| Compound | Space group | System | observed | Method | Remark | Result |
|---|---|---|---|---|---|---|
| KFeS2 | C2/c | - | volume = 24.80 Å³/atom (diffraction) | r2SCAN | - | mean atomic volume 25.0 Å^3/atom |
| GaAlN2 | P3m1 | - | - | AMSET (on r2SCAN's bands) | - | electron mobility in the photodiode 1073.1 cm²/(V s); hole drift mobility in the photodiode 62.0 cm²/(V s) |
| BaAs2O6 | P-31m | wavelength: 193, thickness: 2000, diameter: 80, bias: 5, gap: HSE06, bands: semilocal | - | a photodiode's simulation (drift-diffusion, with HSE06's gap and AMSET on r2SCAN's bands) | - | photodetector bandwidth 2.88 GHz; QE at 193 nm 100 %; efficiency-bandwidth product 2.88 GHz; photodiode saturation current density 284.0 A/cm² |
| MgTaN2 | P63/mmc | - | - | r2SCAN | the magnetic order is undecided | maximum local magnetic moment 0.25 Bohr magnetons; J_s 0.20 T; magnitude of the spin polarisation of the Fermi-level density of states 61 %; energy of the lowest non-ferromagnetic order relative to the ferromagnetic state 0.0 meV per magnetic atom |
| NiCr2O7 | P21/c | - | - | r2SCAN+U | - | modulus of rigidity (G) 17 GPa; Young's modulus E 41 GPa |
| NaBi2 | Cmmm | - | - | r2SCAN+rVV10 | - | crystal density 8.40 g/cm^3; decomposition energy (negative if stable) 54 meV/atom; E_coh 2.28 eV per atom; electronic DOS g(E_F) 0.36 per eV per atom |
| NdBiBr | P4/nmm | - | - | r2SCAN+rVV10 | 4f levels left out | computed bandgap 0.00 eV |
| NOF3 | R3m | (13-41) face | - | r2SCAN+rVV10 | - | specific surface energy 0.07 J m⁻² |
| BaSm2PdO5 | P4/mbm | - | - | r2SCAN | - | E_f -2.92 eV per atom |
| ZnGa2GeN4 | I-42m | temperature: 300 | - | PBEsol | - | κ_lat,c (300 K, BTE, PBEsol) 90.57 W/m-K |
| SnMoO2 | C2/m | - | - | r2SCAN, for the best-conducting or the mean polarisation | above a zero of ε1 at 4.54 eV that is too damped to count | energy of the lowest-lying plasmon mode for the most conducting or the mean polarization 12.04 eV |
| AlSb | F-43m | temperature: 300 | thermal conductivity = 57 W/(m K) (zincblende, 298 K) | Boltzmann equation in r2SCAN | - | avg. lattice thermal conductivity (LTC) at 300 K with the r2SCAN meta-GGA 61.5 W/m-K; lowest principal lattice thermal conductivity at 300 K from the phonon Boltzmann equation with r2SCAN force constants 61.50 W/m-K; κ_ph anisotropy ratio (max/min, 300 K, r2SCAN-BTE) 1.00; r2SCAN BTE mode-averaged phonon linewidth normalized by frequency at 300 K 0.17 %; relative coherence contribution to the lattice thermal conductivity at 300 K (BTE, r2SCAN) 0.41 % |
| Bi4As3Se | Pm | - | - | Ziman's formula (on r2SCAN's electron-phonon coupling, with PBEsol's spin-orbit correction) | - | temperature coefficient of the phonon-limited resistivity at 300 K (r2SCAN, with any spin-orbit correction) 0.340 % per K |
| Zr7MnCo12ZnInSn6 | R3m | - | - | r2SCAN | - | magnetic moment per atom 0.09 Bohr magnetons per atom |
| Mg6Au3Sn | P4/mmm | (105) face | - | PBEsol | - | work function φ 3.90 eV |
| ordered Ge0.5Si0.5O2 | I-4 | temperature: 300, grain: 20 | - | Boltzmann equation in PET-MAD, on a structure that the potential relaxed and DFT didn't | - | average lattice thermal conductivity at 300 K for a grain size of 20 nm (BTE, machine-learning potential) 5.98 W/m-K |